Computed values

r2SCAN+rVV10 gives Se1 Sn3 in Pmm2 a calculated band-gap energy of 0.00 eV.
HSE predicts that cubic CuIr$_2$S$_4$ has a calculated band-gap energy of 0.00 eV. In experiments on CuIr2S4 (triclinic charge-ordered low-temperature phase, P-1), the band gap is 0.15 eV (single crystal, infrared reflectance).
r²SCAN predicts that Ge4 La2 Pt3 V1 in P$\bar{4}$m2 has a calculated band-gap energy of 0.00 eV.
HSE gives Bi3 O7 Ta1 in P$\bar{1}$ a calculated band-gap energy of 3.73 eV.
HSE predicts that vanadium dioxide fluoride (VO$_2$F) in Pnma has a calculated band-gap energy of 4.09 eV.
r2SCAN+rVV10 predicts that C$_2$H$_8$N$_6$NiS$_2$ in P2$_1$/c has a calculated band-gap energy of 1.78 eV.
HSE predicts that Fr1 K1 Na1 Sb1 in P$\bar{3}$m1 has a calculated band-gap energy of 0.82 eV.
HSE predicts that Gd1 O7 Sb1 Sc1 Y1 in Imma has a calculated band-gap energy of 4.76 eV.
HSE predicts that CaPt2As2 in P4/nmm has a calculated band-gap energy of 0.00 eV.
HSE predicts that P4 Rb6 Tc1 in P6$_3$mc has a calculated band-gap energy of 0.00 eV.
r2SCAN+U+rVV10 predicts that I6 K2 Mn1 Sn1 in R$\bar{3}$ has a calculated band-gap energy of 2.23 eV.
HSE predicts that Pr2 Rb3 Se6 Y1 in C2/m (remark: 4f levels left out) has a calculated band-gap energy of 2.68 eV.